Computed values

1. CaMg2N2 (P-3m1, No. 164): r²SCAN computed minimum direct band gap 2.77 eV; vs measured: band gap = 3.2 eV (trigonal P-3m1, powder, 300 K, diffuse reflectance)
2. Mg3MoO6 (R3, No. 146): r²SCAN computed minimum direct band gap 2.98 eV
3. thortveitite-type In2Ge2O7 (C2/m, No. 12): HSE computed minimum direct band gap 3.89 eV, computed band gap including spin-orbit coupling 3.90 eV, calculated density 5.67 g cm⁻³, formation energy with respect to competing phases -27 meV per atom; vs measured: band gap = 4.43 eV
4. baddeleyite-type TaON: HSE06+D3 computed minimum direct band gap 3.37 eV, calculated density 11.23 g cm⁻³, formation energy with respect to competing phases -90 meV per atom; vs measured: smallest direct gap = 2.67 eV (powder, optical)
5. LuRhO3 (Pnma): HSE computed minimum direct band gap 2.81 eV, calculated density 9.82 g cm⁻³, formation energy with respect to competing phases -41 meV per atom; vs measured: band gap = 2.2 eV (perovskite, approximate)
6. SbAsSe3 (Pnma): HSE computed minimum direct band gap 0.98 eV
7. Na3AlP2 (Ibam): HSE computed minimum direct band gap 2.34 eV
8. CaY2O4 (Fd-3m, No. 227): HSE computed minimum direct band gap 5.93 eV, calculated density 4.25 g cm⁻³, formation energy with respect to competing phases 43 meV per atom
9. WOI2Br (P42/mnm, No. 136): HSE computed minimum direct band gap 1.35 eV, calculated density 5.54 g cm⁻³, formation energy with respect to competing phases -9 meV per atom
10. AgSCN (R3m): HSE computed minimum direct band gap 3.74 eV, computed band gap including spin-orbit coupling 3.34 eV, calculated density 2.91 g cm⁻³, formation energy with respect to competing phases 278 meV per atom; vs measured: AgSCN (C2/c): band gap = 3.4 eV (powder, nanostructure, diffuse reflectance); AgSCN (C2/c): density = 3.746 g/cm³
11. Sr3FeWO7 (I4mm, No. 107): r2SCAN+U computed minimum direct band gap 1.20 eV
12. ThSiO4 (I41/amd, No. 141): HSE computed minimum direct band gap 7.09 eV, calculated density 6.69 g cm⁻³, formation energy with respect to competing phases -16 meV per atom; vs measured: density = 6.696 g/cm³ (thorite, X-ray)